DFT results

When orthorhombic AlBr5Li2 (space group Pnnm) is calculated with r2SCAN+rVV10, the volume per atom is 29.5 Å³ per atom.

When orthorhombic Al3Cu2NiScZr2 (space group Amm2) is calculated with DFT-r2SCAN, the volume per atom is 16.3 Å³ per atom.

When monoclinic MgP6Pt4 (space group C2/c) is calculated with DFT-r2SCAN, the volume per atom is 16.7 Å³ per atom.

We ran DFT-r2SCAN on Zr3AsSe3 (space group I4132) and found that its volume per atom is 22.7 Å³ per atom.

When Rb3In2Bi3 (space group Cmcm) is calculated with r2SCAN+rVV10, the volume per atom is 38.2 Å³ per atom.

We ran DFT-r2SCAN on tetragonal AuGa4Y5 (space group P4/mmm) and found that its volume per atom is 22.8 Å³ per atom.

We ran DFT-r2SCAN on tetragonal GaNi2SbTi2 (space group I-42d) and found that its volume per atom is 16.1 Å³ per atom.

When Heusler Au2InSm is calculated with DFT-r2SCAN, the volume per atom is 21.7 Å³ per atom. In the lab, it shows a volume of 21.19 Å³/atom (diffraction).

We ran DFT-r2SCAN on monoclinic AgCaF6Pd (space group C2/c) and found that its volume per atom is 15.1 Å³ per atom.

When monoclinic Ag2S6Sc2Sn (space group C2/m) is calculated with DFT-r2SCAN, the volume per atom is 21.4 Å³ per atom.

When tetragonal CoO4P (space group I-4) is calculated with r2SCAN+U, the volume per atom is 15.3 Å³ per atom.

We ran DFT-r2SCAN on monoclinic CCrNiSi2Y2 (space group Cm) and found that its volume per atom is 15.9 Å³ per atom.